Calculated properties

According to DFT (LDA), Hg8Te3Se2S3 in P4mm has a computed band gap of 0.00 eV.
At the PBE+D3(BJ) level, SnSiS4 in P2 shows a volume of 23.8 Å3/atom.
At the PET-OMat-S (machine-learned potential) level, HfZrN in Cmmm shows a volume of 15.8 Å3/atom.
According to DFT-PBE, Sc3GaN4 in Pm-3m has a K0 of 194 GPa.
At the DFT (r2SCAN) level, NaLaTi2O6 (sodium lanthanum titanate) in P4/mmm ((110) biaxial strain, ε = -1%) shows a (110) out-of-plane strain of 0.749 %.
At the DFT (r2SCAN) level, MgZnO2 in C2/m ((001) biaxial strain, ε = -1.5%) shows a hole effective mass (harmonic mean over directions) of 1.029 m_0.
At the CHGNet 0.3.0 (machine-learned potential) level, ScAl2 in Fd-3m (on the lattice of DyAl2) shows a polycrystalline shear modulus in the Voigt-Reuss-Hill approximation of 3.41 GPa, a Hill Young's modulus EH of 9.97 GPa, a C11 of 49.19 GPa, a C12 of 44.29 GPa, a C44 of 4.25 GPa and a νH of 0.464.
At the DFT-PBEsol level, MnNiF4 in Cmmm (+2.25% biaxial strain parallel to (100), zero out-of-plane strain) shows a magnetic moment of 0.50 Bohr magnetons per atom.
According to DFT-PBE, Cd5ZnTe6 in C2/m has a volume of 29.1 Å3/atom.
At the r2SCAN+D3(BJ)-ATM level, In3AlO6 in Cm shows a hole effective mass (harmonic mean over directions) of 1.467 m_0.
At the DFT-PBEsol level, Zn3HgTe4 in R3m shows a volume of 29.6 Å3/atom.
At the optB88-vdW level, CdZnO2 in P-4m2 shows a volume of 14.4 Å3/atom.
At the WC level, GaAlO3 in R3m ((11-20) biaxial strain, ε = -0.8%) shows a hole effective mass (harmonic mean over directions) of 0.777 m_0.
According to DFT (r2SCAN), SiC (carborundum) in I-4m2 ((001) biaxial strain, ε = -2%) has a DOS near EF (about ±0.2 eV) of 0.175 states/eV per atom and an average in-plane normal stress (+ tensile, − compressive) of -5.018 GPa.
At the Stillinger-Weber (force field) level, Cd2ZnS3 in P3m1 shows a polycrystalline shear modulus in the Voigt-Reuss-Hill approximation of 40.12 GPa, a Hill Young's modulus EH of 101.8 GPa, a C11 of 133.5 GPa, a C12 of 45.36 GPa, a C13 of 42.76 GPa and a C33 of 133.5 GPa.
Experimentally, unstrained WC (P-6m2) has a volume of 10.32 Å³/atom (diffraction). According to DFT-PBEsol, α-tungsten monocarbide ((0001) biaxial strain, ε = -1.5%) has a volume of 10.1 Å3/atom.